Computed values

* body-centered tetragonal ZnO, +2.4% strain applied along the [001] axis: PET-OMAD-S (machine-learned potential) mean atomic volume 12.4 Å³/atom [experimental value: unstrained ZnO (P63mc): volume 11.80 Å³/atom (diffraction)]
* trigonal In2Ca2Se5 [P-3m1, no. 164]: HSE06+D3 theoretical E_g^dir 1.034 eV
* orthorhombic CuLiSc4 [Cmmm, no. 65]: SCAN+rVV10 (remark: doubtful: the run may have ended in a false, metastable or unconverged electronic or spin state) near-Fermi-level density of states (DOS, window half-width ≈ 0.2 eV) 1.581 states/eV per atom
* triclinic RbCsHOCl [P1, no. 1], biaxially strained by -0.75% in the (001) plane: GAM lowest zone-centre optic mode frequency (negative when imaginary) 33.98 1/cm
* tetragonal Rb4SSe [P4/mmm, no. 123]: B1WC theoretical energy gap 2.88 eV
* Ba2MgSb2 [Cmc21], on the lattice of Ba2MgBi2: PBEsol theoretical E_g^dir 0.949 eV
* tetragonal Lu3Ba [P4/mmm, no. 123], lattice fixed to that of BaLa3: LDA near-Fermi-level density of states (DOS, window half-width ≈ 0.2 eV) 2.175 states/eV per atom, mean magnitude of the group velocity on the Fermi surface 1.612 10⁵ m/s
* orthorhombic Ca2PSb2 [Immm, no. 71]: r²SCAN+SOC theoretical energy gap 0.00 eV
* wurtzite HgS: LDA (remark: doubtful: it includes the strain energy of another functional's geometry) formation enthalpy -0.28 eV atom⁻¹ [experimental value: HgS (α (cinnabar), P3121): formation enthalpy -0.302 eV/atom (298 K)]
* tetragonal CaSr2BaO4 [P4/mmm, no. 123]: HSE06 theoretical energy gap 3.85 eV
* trigonal TiZrHfSe6 [P312, no. 149]: HSE06+D3(BJ) theoretical energy gap 0.37 eV
* trigonal Zn2SSe [P3m1, no. 156], biaxially strained by +1% in the (0001) plane, cell otherwise fixed: DD-RSH-CAM theoretical energy gap 3.08 eV
* tetragonal GaPtCoTi [I-4m2, no. 119], pressure: 8 GPa: LDA mean atomic volume 12.6 Å³/atom
* tetragonal In3Cu3NbTa [P4mm, no. 99]: r²SCAN+SOC near-Fermi-level density of states (DOS, window half-width ≈ 0.2 eV) 0.483 states/eV per atom
* rhombohedral In7PAs6 [R3m, no. 160], +1% strain applied along the [11-20] axis: PBEsol (remark: without LO-TO splitting) highest phonon wavenumber at q = 0 (without LO–TO splitting) 308 1/cm
* ZrRu2Ge [Fm-3m]: r2SCAN highest Γ-point phonon frequency of the simulation cell 256.4 1/cm
* tetragonal PdTiZr [P4/nmm, no. 129], biaxially strained by +1.6% in the (001) plane, cell otherwise fixed: optPBE-vdW theoretical energy gap 0.00 eV
* Ti2TaRh [P4/mmm]: r2SCAN formation enthalpy -0.47 eV atom⁻¹
* hexagonal Al2Hf [P6/mmm, no. 191]: r2SCAN lowest zone-centre optic mode frequency (negative when imaginary) 154.4 1/cm
* monoclinic Bi2Si2O7 [C2/m, no. 12], pressure: 6 GPa: r2SCAN (remark: without LO-TO splitting) highest phonon wavenumber at q = 0 (without LO–TO splitting) 1035 1/cm
* tetragonal Al3CoPt2 [P4/mmm, no. 123], +0.75% strain applied along the [110] axis: r2SCAN (remark: without LO-TO splitting) highest phonon wavenumber at q = 0 (without LO–TO splitting) 356 1/cm
* BaRuAsO6 [P312]: LDA (VWN) (remark: not the ground state) near-Fermi-level density of states (DOS, window half-width ≈ 0.2 eV) 0.487 states/eV per atom, spin polarization near E_F 41.43 %, maximum local spin moment 1.337 μ_B
* rhombohedral In2Pt3Te2 [R-3m, no. 166]: SevenNet-0 (machine-learned potential) arithmetic mean of the Voigt and Reuss shear moduli 13.34 GPa, isotropic Young's modulus in the Voigt–Reuss–Hill (VRH) scheme 37.39 GPa, elastic stiffness coefficient c11 104.7 GPa, elastic stiffness coefficient c12 79.87 GPa, elastic stiffness coefficient c13 45.23 GPa, elastic stiffness coefficient c33 63.68 GPa
* tetragonal VGdO4 [P4/nbm, no. 125], -3% strain applied along the [110] axis: HSE06 (remark: without LO-TO splitting) highest phonon wavenumber at q = 0 (without LO–TO splitting) 854 1/cm [experimental value: unstrained VGdO4 (I41/a): highest zone-centre phonon 830 cm⁻¹ (Raman)]
* rhombohedral Ti2LaNaO6 [R3, no. 146]: vdW-DF-C09 theoretical energy gap 2.33 eV
* monoclinic Mg2B3 [C2/m, no. 12]: r2SCAN formation enthalpy 0.55 eV atom⁻¹
* rhombohedral Sn2Ge3SSe4 [R3m, no. 160]: PET-OMat-S (machine-learned potential) formation enthalpy -0.30 eV atom⁻¹
* rhombohedral Ge3Si2 [R-3m, no. 166]: PET-OMAD-S (machine-learned potential) (remark: without LO-TO splitting) highest phonon wavenumber at q = 0 (without LO–TO splitting) 471 1/cm
* trigonal Al3GaN4 [P3m1, no. 156], pressure: 15 GPa: r2SCAN volumetric strain -6.157 %
* WPtNi2 [I-4m2]: r2SCAN near-Fermi-level density of states (DOS, window half-width ≈ 0.2 eV) 0.623 states/eV per atom, mean magnitude of the group velocity on the Fermi surface 3.324 10⁵ m/s
* MgScTi [P3m1], on the lattice of MgScZr: PBEsol lowest zone-centre optic mode frequency (negative when imaginary) 90.42 1/cm
* hexagonal MoP, +0.8% strain applied along the [1-100] axis: rVV10 near-Fermi-level density of states (DOS, window half-width ≈ 0.2 eV) 0.440 states/eV per atom, mean magnitude of the group velocity on the Fermi surface 5.637 10⁵ m/s, E(ε) − E(0) 0.772 meV/atom, uniaxial stress σ (positive in tension) 2.073 GPa